Simulation summary

formula & space group & case & functional & remark & result & experimental value \\
\hline
Na$_2$ScH$_5$ & P4/mmm & - & DFT (PBEsol) & - & electron effective mass m* 0.89 m0 & - \\
LaLiGa & P6$_3$/mmc & - & r2SCAN meta-GGA & - & wavenumber of the lowest-lying optical phonon at the Brillouin zone centre (negative if imaginary) 59.03 cm-1 & - \\
Sr$_3$NbFe$_2$Se$_9$ & P$\bar{3}$m1 & - & HSE06 hybrid DFT & - & magnetic moment per atom 0.65 μB/atom & - \\
AtIBr$_2$ & Cmc2$_1$ & - & PET-MAD-S 1.6+D3(BJ) (machine-learned potential) & doubtful: it relaxed to a cell whose proportions differ from the given one's by over 8% & arithmetic mean of the Voigt and Reuss shear moduli 3.08 GPa; Young's modulus (Voigt–Reuss–Hill average) 7.99 GPa; VRH Poisson's ratio 0.296 & - \\
C10H10Cl2HgN6O2 & P-1 & at 4.5 GPa & r2SCAN+rVV10 & - & volume per atom 9.2 Å^3/atom & C10H10Cl2HgN6O2 (P-1) at ambient pressure: volume = 11.54 Å³/atom (298 K, diffraction) \\
Sn5Ge2Si3 & R3m & - & MACE-MPA-0 (machine-learned potential) & - & ΔH$_f$ 0.11 eV per atom & - \\
CsFeSb & P4/nmm & external pressure of 8 GPa & OFR2 & - & average DOS within approximately ±0.2 eV of the Fermi level 0.774 states/eV per atom; largest on-site spin moment 2.155 Bohr magnetons & - \\
Hg$_3$ZnS$_3$Te & Pm & - & mBJ & - & electron effective mass m* 0.11 m0 & - \\